First-principles data

Compound, Space group, System, Functional, Average volume per atom [Å^3/atom], measured
SnTiS₂Se₂, P2/m, -, r²SCAN+rVV10, 23.0, -
ZrSiO₄, F4̄3m, -, SCAN, 23.2, ZrSiO4 (I41/amd): volume 10.86 Å³/atom (diffraction)
lonsdaleite Si, -, (0001) in-plane biaxial strain of +2.4%, SCC-DFTB (tight binding), 21.1, "unstrained Si (Fd-3m): volume 20.02 Å³/atom (298 K, diffraction)"
In₅N₂P₂As, I4̄m2, -, MACE-MPA-0 (machine-learned potential), 22.3, -
TlCdLaMoO6, F-43m, -, PBE, 14.3, -
WZ InP, -, under uniaxial strain of +1.2% in the [0001] direction, PBEsol, 25.6, unstrained InP (F-43m): volume 25.41 Å³/atom (diffraction)
Pb₄TeSe₃, Pm3̄m, under uniaxial strain of -1.2% in the [111] direction, PBE, 31.7, -
PtCoGeSi, Pm, -, PBEsol, 13.8, -
rutile SnO₂, -, (001) in-plane biaxial strain of +1.6%, r2SCAN, 12.3, unstrained SnO2 (P42/mnm): volume 11.92 Å³/atom (diffraction)
Ga₂SeS, P6̄m2, -, rev-vdW-DF2, 23.7, -
MoCrO₆, Amm2, -, vdW-DF-cx, 13.7, -
α-WO₃, P4/nmm, -, rev-vdW-DF2, 13.9, volume 13.83 Å³/atom (diffraction)
α-ThSi2-type SrSi₂, -, (110) in-plane biaxial strain of +3%, PET-OMat-S (machine-learned potential), 24.0, unstrained SrSi2 (I41/amd): volume 22.63 Å³/atom (diffraction)
HfZrSi2O8, I-4m2, -1.2% uniaxial strain along [100], PBE, 11.0, -
Ti₄TaGa₄Al, C2/m, under uniaxial strain of -2% in the [001] direction, SevenNet-l3i5 (machine-learned potential), 15.9, -
PbMgSSe, P6̄m2, -, rev-vdW-DF2, 32.7, -